Calculated properties

| Formula | Space group | Case | expt. | Method | Result |
|---|---|---|---|---|---|
| magnesium acetylide | P4_2/mnm | (001) biaxial strain, ε = -0.8% | - | DD-RSH-CAM | computed direct band gap 4.813 eV; median energy of optical excitations 8.860 eV |
| Sn3AsO4F3 | R3 | - | - | vdW-DF-C09 | computed direct band gap 3.286 eV |
| PbSn2Mg2Te5 | I4mm | +2% uniaxial deformation along [110] | - | DFT-HSE06 | computed direct band gap 0.906 eV; strain energy 3.737 meV atom⁻¹; σ (uniaxial, tension positive) 1.897 GPa |
| LaAlTeSe | Pm | -1.5% uniaxial deformation along [010] | - | DFT-HSE06 | computed direct band gap 1.206 eV; strain energy 1.439 meV atom⁻¹; σ (uniaxial, tension positive) -1.118 GPa |
| Mg5ZnSe3Te3 | P3m1 | (11-20) biaxial strain, ε = +1.5% | - | DFT (LDA) | computed direct band gap 1.303 eV |
| Ga4Al3InAs6Bi2 | Cm | - | - | DFT-HSE06 | computed direct band gap 0.500 eV |
| CaPb2Hf3O9 | Cmmm | pressurized to 4.5 GPa | - | DFT-HSE06 | computed direct band gap 4.307 eV |
| ordered Zr0.5Ti0.5FeIrGa | P-4m2 | - | - | HSE12 | computed direct band gap 1.798 eV |
| sodium octafluorotantalate | C2/c | (100) biaxial strain, ε = +2% | - | DFT-HSE06 | computed direct band gap 7.139 eV |
| C18H8B2N4O4 | P-1 | at 2 GPa | - | HSEsol | computed direct band gap 1.456 eV |
| K2LiScBr6 | I4/m | (001) biaxial strain, ε = +0.75% | - | r2SCAN0 | computed direct band gap 5.581 eV |
| PbZn4S4Te | Imm2 | - | - | M05 | computed direct band gap 2.113 eV |
| KMg4PAs2 | P4/mmm | pressurized to 3 GPa | - | GW (G0W0@r2SCAN) | computed direct band gap 1.969 eV |
| BaSrPbF6 | Imm2 | -2% uniaxial strain along [100] | - | optPBE-vdW | computed direct band gap 5.323 eV |
| chlorine | Cmce | - | - | TASK | computed direct band gap 3.066 eV |
| Rb5CuAs2 | R-3m | - | - | HSE12s | computed direct band gap 1.338 eV |
| Cs3NaTe4 | Immm | -1.6% uniaxial strain along [001] | - | DFT-HSE06 | computed direct band gap 1.562 eV; strain energy 0.897 meV atom⁻¹; σ (uniaxial, tension positive) -0.338 GPa |
| germania | C2/m | - | GeO2 (rutile, P42/mnm): band gap = 4.6 eV | DFT-PBEsol | computed direct band gap 3.529 eV |
| B8 magnesium telluride | - | -1% uniaxial deformation along [1-100] | unstrained MgTe (F-43m): band gap = 3.6 eV | WC | computed direct band gap 1.989 eV |
| Sn3P4 | P-43m | (111) biaxial strain, ε = +0.8% | - | DD-RSH-CAM | computed direct band gap 1.406 eV; median energy of optical excitations 4.119 eV |
| ZrSiS4 | I4_1/amd | pressurized to 4 GPa | - | DFT-PBEsol | computed direct band gap 1.750 eV |
| YAl3B2N6 | P3m1 | pressurized to 10 GPa | - | HSE06@PBE | computed direct band gap 3.364 eV |
| PbMg2ZnTe4 | Pmm2 | at the lattice parameters of HgMg2ZnTe4 | - | DD-PBE0 | computed direct band gap 1.991 eV |
| SrHgGeSe4 | Ama2 | - | band gap = 2.42 eV (powder) | HLE16 | computed direct band gap 1.873 eV |